| crystal | space group | case | functional | cell volume per atom [A^3/atom] | observed |
|---|---|---|---|---|---|
| K4BeP2 | R-3m | - | SevenNet-l3i5 (machine-learned potential) | 32.2 | volume 32.36 Å³/atom (diffraction) |
| B2NP | P-6m2 | at 6 GPa | PBE+D3(BJ) | 10.7 | - |
| SnGe2Si | Cm | uniaxial [100] strain of -3% | GFN1-xTB (tight binding) | 25.2 | - |
| Ti3VSi8 | Cm | - | r2SCAN | 13.8 | - |
| Bi3Te2S | P-3m1 | (0001) biaxial strain, ε = -2.4% | PET-MAD-S 1.6+D3(BJ) (machine-learned potential) | 31.8 | - |
| SnGeSi4N8 | Pm | (001) biaxial strain, ε = +3% | PBE | 12.3 | - |
| Mn2SeTe | P-6m2 | +0.5% biaxial strain in the (11-20) plane | LDA | 19.5 | - |
| CoNiCu | C2 | (010) biaxial strain, ε = -3% | PBEsol | 10.3 | - |